Task: estimate the TM result for Ta3CN2 (space group P-62m, No. 189).
Answer: ΔHf -1.0 eV/atom

Q: What does r2SCAN-L give for LaLuS2F2 (space group C2/m, No. 12) (remark: doubtful: the cell and its end members may not have kept one structure)?
A: The mixing enthalpy with respect to P63/mmc LaSF and P63/mmc LuSF is 21.87 meV atom⁻¹.

Q: What does BEEF-vdW give for GaIn3As2PSb (space group Pm, No. 6)?
A: The highest Γ-point phonon frequency of the simulation cell is 279.9 cm-1.

Task: estimate the DFT-r2SCAN result for HfAg3S4 (space group P-43m) (remark: without LO-TO splitting).
Answer: highest-frequency Γ mode without LO–TO splitting 369 cm-1

Q: What does rVV10 give for K2AgTlI4 (space group P2/m, No. 10)?
A: The cell volume per atom is 40 Å^3/atom.

Task: estimate the WC result for LiSrZnF6 (space group P312, No. 149).
Answer: wavenumber of the lowest-lying optical phonon at the Brillouin zone centre (negative if imaginary) 51.53 cm-1

Task: estimate the r2SCAN-L result for Sr2Ru4Si3Ge (space group Amm2, No. 38).
Answer: cell volume per atom 19 Å^3/atom

Q: What does DFT-HSE06 give for MgTiCuZn (space group F-43m) (at 10 GPa)?
A: The cell volume per atom is 14 Å^3/atom.

Task: estimate the r2SCAN+D3(BJ) result for ordered Ag2Te0.5Se0.5 (space group P4mm, No. 99) (remark: without LO-TO splitting).
Answer: highest-frequency Γ mode without LO–TO splitting 224 cm-1

Q: What does DFT-PBEsol give for Ru8Ga (space group I4/mmm)?
A: The wavenumber of the lowest-lying optical phonon at the Brillouin zone centre (negative if imaginary) is 133.2 cm-1.

Q: What does PET-OMAD-S (machine-learned potential) give for Pd2SO (space group Fmmm, No. 69)?
A: The bulk modulus B0 is 123 GPa.

Task: estimate the DFT-r2SCAN result for Sc3HfZr2Ni6 (space group C2/m, No. 12) (ε_biax = +1% in the (001) plane).
Answer: density of states within about 0.4 eV of the Fermi energy 0.783 states/eV per atom, total energy per atom referenced to zero strain 1.577 meV atom⁻¹ and avg. in-plane stress (+ = tension) 1.548 GPa

Task: estimate the DFT (LDA) result for Al2SbBi (space group I-42d, No. 122).
Answer: cell volume per atom 30 Å^3/atom

Task: estimate the SevenNet-l3i5 (machine-learned potential) result for Zr5TaIr2 (space group P-4m2, No. 115).
Answer: ΔHf -0.4 eV/atom

Task: estimate the DFT-r2SCAN result for Zn5S2Se2Te (space group I-4m2, No. 119).
Answer: electron effective mass 0.14 m0

Q: What does DFT (LDA) give for hexagonal GaTe (space group P63/mmc) (+2.4% uniaxial strain along [1-100]) (remark: doubtful: the gap is so narrow that the bands may be crossed or inverted)?
A: The calculated E_gap is 0.1 eV.
In the lab, GaTe (P63/mmc) shows a smallest direct gap of 1.45 eV (film, optical transmission).

Q: What does DFT (LDA) give for rhombohedral KNbO3 (space group R3m) (+4.5% uniaxial strain along [11-20])?
A: The total energy per atom referenced to zero strain is 14.78 meV atom⁻¹ and the axial stress under uniaxial loading (tensile positive) is 8.874 GPa.

Task: estimate the DFT (LDA) result for cubic rubidium hexafluorogermanate.
Answer: cell volume per atom 16 Å^3/atom
In experiments on Rb2GeF6 (P63mc), the volume is 16.35 Å³/atom (diffraction).

Q: What does DFT-HSE06 give for Ta3Te (space group Pm-3n)?
A: The density of states within about 0.2 eV of the Fermi energy is 0.463 states/eV per atom.

Task: estimate the PET-MAD-S 1.6 (machine-learned potential) result for NaBiTe2 (space group R3m).
Answer: cell volume per atom 34 Å^3/atom

Q: What does PBEsol+DMFT give for 1T-palladium diselenide (space group P-3m1, No. 164) (+0.75% [0001]/[1-100] shear strain)?
A: The largest screened d-shell local moment in the paramagnetic phase is 0.035 μ_B, the largest instantaneous d-electron local moment is 0.960 μ_B and the quasiparticle mass enhancement factor m*/mb is 1.036.

Q: What does DFT-r2SCAN give for alpha-cristobalite SiO2 (space group P41212) (+1% biaxial strain in the (001) plane, other dimensions held)?
A: The total energy per atom referenced to zero strain is 0.169 meV atom⁻¹ and the avg. in-plane stress (+ = tension) is 0.603 GPa.

Task: estimate the DFT-PBEsol result for Hf2PdTe6 (space group R-3, No. 148).
Answer: cell volume per atom 28 Å^3/atom

Q: What does DFT-HSE06 give for WRu3 (space group P63/mmc, No. 194)?
A: The density of states within about 0.2 eV of the Fermi energy is 0.836 states/eV per atom.